First-principles data

ScCrO3 in P213 by r2SCAN+U -> shear modulus 101 GPa, Young's modulus 259 GPa, Poisson ratio 0.29, density 4.46 g/cm³, hydrostatic bulk modulus 203 GPa, universal anisotropy index 0.10
orthorhombic TbMnSi in Pnma, orthorhombic by DFT-r2SCAN -> shear modulus 57.0 GPa, Young's modulus 140 GPa, Poisson ratio 0.22, density 6.96 g/cm³, hydrostatic bulk modulus 82.9 GPa, universal anisotropy index 0.64
Ca3Fe2Cu2As4 in P2/c by DFT-r2SCAN -> shear modulus 44.4 GPa, Young's modulus 110 GPa, Poisson ratio 0.24, density 5.02 g/cm³, hydrostatic bulk modulus 69.8 GPa, universal anisotropy index 0.15
orthorhombic Y$_6$Ru$_5$Rh in Immm, orthorhombic by DFT-r2SCAN -> shear modulus 50.9 GPa, Young's modulus 134 GPa, Poisson ratio 0.31, density 8.08 g/cm³, hydrostatic bulk modulus 119 GPa, universal anisotropy index 0.44
rhombohedral Y$_8$Ge$_3$SbTe$_4$ in R$\bar{3}$m, rhombohedral by r2SCAN+rVV10 -> shear modulus 44.0 GPa, Young's modulus 108 GPa, Poisson ratio 0.23, density 5.80 g/cm³, hydrostatic bulk modulus 66.5 GPa, universal anisotropy index 0.66
tetragonal Pd$_7$GaAs$_2$ in I4/mmm, tetragonal by DFT-r2SCAN -> shear modulus 48.2 GPa, Young's modulus 131 GPa, Poisson ratio 0.36, density 10.1 g/cm³, hydrostatic bulk modulus 160 GPa, universal anisotropy index 0.55
Zn2CoTa2O8 in C2/c by r2SCAN+U -> shear modulus 54.9 GPa, Young's modulus 147 GPa, Poisson ratio 0.34, density 7.73 g/cm³, hydrostatic bulk modulus 150 GPa, universal anisotropy index 0.65
Ca4SiAs in P4/mmm by DFT-r2SCAN -> shear modulus 26.8 GPa, Young's modulus 66.4 GPa, Poisson ratio 0.24, density 2.49 g/cm³, hydrostatic bulk modulus 41.9 GPa, universal anisotropy index 0.58
tetragonal La$_6$PdCu in I4/mmm, tetragonal by DFT-r2SCAN -> shear modulus 17.3 GPa, Young's modulus 45.0 GPa, Poisson ratio 0.30, density 6.67 g/cm³, hydrostatic bulk modulus 37.2 GPa, universal anisotropy index 0.28
CaRhIr in Imma by DFT-r2SCAN -> shear modulus 63.8 GPa, Young's modulus 169 GPa, Poisson ratio 0.32, density 10.5 g/cm³, hydrostatic bulk modulus 158 GPa, universal anisotropy index 0.25
rhombohedral Tl$_3$VF$_6$ in R$\bar{3}$m, rhombohedral by r2SCAN+U -> shear modulus 11.0 GPa, Young's modulus 29.3 GPa, Poisson ratio 0.33, density 6.68 g/cm³, hydrostatic bulk modulus 27.8 GPa, universal anisotropy index 0.87
trigonal Ta$_4$Nb$_2$W$_3$ in P$\bar{3}$m1, trigonal by DFT-r2SCAN -> shear modulus 63.6 GPa, Young's modulus 175 GPa, Poisson ratio 0.37, density 15.7 g/cm³, hydrostatic bulk modulus 230 GPa, universal anisotropy index 0.26
orthorhombic Y$_3$Pd$_3$Al in Cmcm, orthorhombic by DFT-r2SCAN -> shear modulus 25.7 GPa, Young's modulus 70.6 GPa, Poisson ratio 0.37, density 6.74 g/cm³, hydrostatic bulk modulus 92.2 GPa, universal anisotropy index 0.73
rhombohedral Li$_8$Zn$_2$Ge$_3$ in R$\bar{3}$c, rhombohedral by DFT-r2SCAN -> shear modulus 38.8 GPa, Young's modulus 88.6 GPa, Poisson ratio 0.14, density 3.42 g/cm³, hydrostatic bulk modulus 40.1 GPa, universal anisotropy index 0.63
B1 yttrium mononitride by DFT-r2SCAN -> shear modulus 129 GPa, Young's modulus 308 GPa, Poisson ratio 0.20, density 5.82 g/cm³, hydrostatic bulk modulus 170 GPa, universal anisotropy index 0.00; vs expt.: density = 5.887 g/cm³ (X-ray)
orthorhombic FeNiPt$_4$ in Cmmm, orthorhombic by DFT-r2SCAN -> shear modulus 96.9 GPa, Young's modulus 257 GPa, Poisson ratio 0.32, density 17.6 g/cm³, hydrostatic bulk modulus 242 GPa, universal anisotropy index 0.44
tetragonal SrMnFeC$_2$ in I$\bar{4}$m2, tetragonal by DFT-r2SCAN -> shear modulus 58.9 GPa, Young's modulus 146 GPa, Poisson ratio 0.24, density 5.46 g/cm³, hydrostatic bulk modulus 92.0 GPa, universal anisotropy index 2.1
Y2CuAu in Fm-3m by DFT-r2SCAN -> shear modulus 35.4 GPa, Young's modulus 93.4 GPa, Poisson ratio 0.32, density 8.27 g/cm³, hydrostatic bulk modulus 86.0 GPa, universal anisotropy index 0.01
orthorhombic perovskite MgTiO3 in Pnma by DFT-r2SCAN -> shear modulus 117 GPa, Young's modulus 295 GPa, Poisson ratio 0.26, density 4.06 g/cm³, hydrostatic bulk modulus 200 GPa, universal anisotropy index 0.07; vs expt.: MgTiO3 (R-3): bulk modulus = 161 GPa (single crystal, high-pressure single-crystal X-ray diffraction); MgTiO3 (hexagonal, R-3): density = 3.85 g/cm³ (298 K)
UAu2In in Fm-3m by DFT-r2SCAN -> shear modulus 23.7 GPa, Young's modulus 65.9 GPa, Poisson ratio 0.39, density 14.1 g/cm³, hydrostatic bulk modulus 102 GPa, universal anisotropy index 0.10
tetragonal MnFe$_3$Pt$_{12}$ in P4/mmm, tetragonal by DFT-r2SCAN -> shear modulus 92.4 GPa, Young's modulus 246 GPa, Poisson ratio 0.33, density 18.1 g/cm³, hydrostatic bulk modulus 243 GPa, universal anisotropy index 0.40
cubic perovskite rubidium nickel fluoride by r2SCAN+U -> shear modulus 47.4 GPa, Young's modulus 120 GPa, Poisson ratio 0.26, density 4.92 g/cm³, hydrostatic bulk modulus 84.7 GPa, universal anisotropy index 0.02; vs expt.: RbNiF3 (6H, P63/mmc): density = 4.742 g/cm³ (single crystal, X-ray density, X-ray diffraction)
monoclinic ScZr$_2$Ni$_2$ in C2/m, monoclinic by DFT-r2SCAN -> shear modulus 33.7 GPa, Young's modulus 91.7 GPa, Poisson ratio 0.36, density 6.35 g/cm³, hydrostatic bulk modulus 110 GPa, universal anisotropy index 1.5
triclinic Rb$_4$PtSi$_2$O$_7$ in P$\bar{1}$, triclinic by DFT-r2SCAN -> shear modulus 16.6 GPa, Young's modulus 43.4 GPa, Poisson ratio 0.31, density 4.41 g/cm³, hydrostatic bulk modulus 35.2 GPa, universal anisotropy index 1.2
orthorhombic Sr$_2$FeGaO$_5$ in Cmc2$_1$, orthorhombic by r2SCAN+U -> shear modulus 50.5 GPa, Young's modulus 130 GPa, Poisson ratio 0.29, density 5.34 g/cm³, hydrostatic bulk modulus 100 GPa, universal anisotropy index 1.3
MoSi2-type Zr$_2$Pd in I4/mmm, tetragonal by DFT-r2SCAN -> shear modulus 50.2 GPa, Young's modulus 133 GPa, Poisson ratio 0.33, density 7.99 g/cm³, hydrostatic bulk modulus 129 GPa, universal anisotropy index 0.48; vs expt.: Zr2Pd (amorphous): density = 7.84 g/cm³ (melt-spun metallic glass, nominal composition)
hexagonal CaPt$_2$B in P6$_2$22, hexagonal by DFT-r2SCAN -> shear modulus 44.7 GPa, Young's modulus 122 GPa, Poisson ratio 0.36, density 11.3 g/cm³, hydrostatic bulk modulus 145 GPa, universal anisotropy index 0.11
monoclinic sulphur (S) in C2, monoclinic by r2SCAN+rVV10 -> shear modulus 8.9 GPa, Young's modulus 22.1 GPa, Poisson ratio 0.25, density 2.12 g/cm³, hydrostatic bulk modulus 11.5 GPa, universal anisotropy index 2.6; vs expt.: S (Fddd): Young's modulus = 19.4 GPa; S (amorphous, glassy): Poisson's ratio = 0.379 (273 K); S (orthorhombic, Fddd): shear modulus = 5.3 GPa (single crystal, 298 K, isotropic aggregate value), density = 2.1 g/cm³, bulk modulus = 7.7 GPa
orthorhombic Sc$_4$AuGa$_3$ in Pmm2, orthorhombic by DFT-r2SCAN -> shear modulus 39.8 GPa, Young's modulus 103 GPa, Poisson ratio 0.30, density 6.16 g/cm³, hydrostatic bulk modulus 80.9 GPa, universal anisotropy index 4.3
garnet-type Sr$_3$In$_2$Ge$_3$O$_{12}$ by DFT-r2SCAN -> shear modulus 61.2 GPa, Young's modulus 158 GPa, Poisson ratio 0.29, density 5.58 g/cm³, hydrostatic bulk modulus 126 GPa, universal anisotropy index 0.11
tetragonal Sc$_4$PS$_4$ in I4/m, tetragonal by DFT-r2SCAN -> shear modulus 55.1 GPa, Young's modulus 134 GPa, Poisson ratio 0.22, density 3.15 g/cm³, hydrostatic bulk modulus 79.4 GPa, universal anisotropy index 0.36
hexagonal ordered CaCuSb$_{0.5}$As$_{0.5}$ in P$\bar{6}$m2, hexagonal by DFT-r2SCAN -> shear modulus 41.9 GPa, Young's modulus 103 GPa, Poisson ratio 0.23, density 5.16 g/cm³, hydrostatic bulk modulus 59.1 GPa, universal anisotropy index 0.52